DFT results

Ag1 Hf1 Sn2 (C2, no. 5)
functional: DFT-r2SCAN
cell volume per atom: 21 Å3/atom

Ge1 Rh2 Y3 (Pnma, no. 62)
functional: DFT-r2SCAN
density ρ: 6.80 g cm⁻³
cohesive energy: 5.33 eV atom⁻¹
density of states at the Fermi energy: 0.512 per eV per atom

orthorhombic MnCoSi (Pnma)
functional: DFT-r2SCAN
maximum on-site magnetic moment: 3.37 Bohr magnetons
saturation magnetization: 1.28 T
Fermi-level spin polarization magnitude: 5 %
energy of the lowest non-ferromagnetic order relative to the ferromagnetic state: 78 meV per magnetic atom
observed: ordered moment = 2.6 μB (for Mn, 4.2 K, neutron diffraction)

S4 Sc3 (Cmmm, no. 65)
functional: the RPA on formation and cohesion (on r2SCAN's orbitals)
random-phase-approximation (RPA) formation energy: -2.16 eV atom⁻¹
RPA cohesive energy: 5.41 eV atom⁻¹

Na1 O8 V4 (Cm, no. 8)
functional: r2SCAN+U
cell volume per atom: 11 Å3/atom

Bi1 Fe1 Ni2 (C2/m, no. 12)
functional: r2SCAN+rVV10
maximum on-site magnetic moment: 3.17 Bohr magnetons
saturation magnetization: 0.74 T
Fermi-level spin polarization magnitude: 41 %
energy of the lowest non-ferromagnetic order relative to the ferromagnetic state: 16 meV per magnetic atom

H4 Nd1 Pd4 (I4/m, no. 87)
functional: r2SCAN+rVV10
cell volume per atom: 11 Å3/atom

mercury(II) selenide (HgSe) (Pnma, no. 62)
functional: r2SCAN+rVV10
net spin moment: 0.0 μ_B/atom

CuTiO2(TeO3) (P21/c)
functional: r2SCAN+rVV10
energy of the lowest non-ferromagnetic order relative to the ferromagnetic state: -8 meV per magnetic atom

Mg1 Mo1 N5 Sc1 V2 (P63mc, no. 186)
functional: DFT-PBEsol
density ρ: 5.97 g cm⁻³
energy relative to competing phases: 128 meV per atom
density of states at the Fermi energy: 0.39 per eV per atom

Cu1 O4 Rh2 (Pnma, no. 62)
functional: r2SCAN+U
modulus of rigidity (G): 68 GPa
Young's modulus: 184 GPa

B2 Co1 Fe3 (Fmm2, no. 42)
functional: r2SCAN+rVV10
density ρ: 7.69 g cm⁻³
energy relative to competing phases: 15 meV per atom
cohesive energy: 5.64 eV atom⁻¹
density of states at the Fermi energy: 0.51 per eV per atom

epsilon-diiron nitride (P-31m, no. 162)
functional: DFT-r2SCAN
cell volume per atom: 10 Å3/atom
observed: volume = 9.75 Å³/atom (diffraction)

CuAl2Sn2P5 (C2)
functional: r2SCAN+rVV10
density ρ: 3.93 g cm⁻³
energy relative to competing phases: 6 meV per atom
cohesive energy: 3.99 eV atom⁻¹

Fe9 Ga7 (Cmmm, no. 65), (001) surface
functional: DFT-r2SCAN
γ_surf: 1.6 J m-2

C3 Cr5 Mg2 (R3m, no. 160)
functional: DFT-r2SCAN
net spin moment: 0.2 μ_B/atom

SrCrCoPdP3 (Pbcm)
functional: DFT-r2SCAN
density ρ: 5.54 g cm⁻³
energy relative to competing phases: 115 meV per atom
cohesive energy: 4.15 eV atom⁻¹
density of states at the Fermi energy: 0.35 per eV per atom

Fe1 Pt1 Si2 (P21/m, no. 11), double counting: fixed, bands: pbesol, kelvin: 600
functional: PBEsol+DMFT at 600 K with a fixed double counting
magnetic-ion share of the DMFT DOS at the gap edge where that share is smaller (0 if gapless or if a wide band sets the gap): 0.00 %

C1 Ta1 Ti3 (C2/m, no. 12)
functional: DFT-r2SCAN
cell volume per atom: 15 Å3/atom

iron(II) metasilicate (FeSiO3) (Pbca, no. 61)
functional: r2SCAN+U
cell volume per atom: 11 Å3/atom
observed: volume = 10.94 Å³/atom (diffraction)

C3 Ta5 (P63/mmc, no. 194)
functional: DFT-r2SCAN
formation energy per atom: -0.5 eV atom⁻¹

C4 Re3 W1 (P-6m2, no. 187)
functional: DFT-r2SCAN
cell volume per atom: 10 Å3/atom

Li5MgMn2N3S (Pc)
functional: DFT-r2SCAN
formation energy per atom: -0.8 eV atom⁻¹

Ba1 Hf1 Sn1 Te5 (I4/mmm, no. 139)
functional: DFT-r2SCAN
cell volume per atom: 34 Å3/atom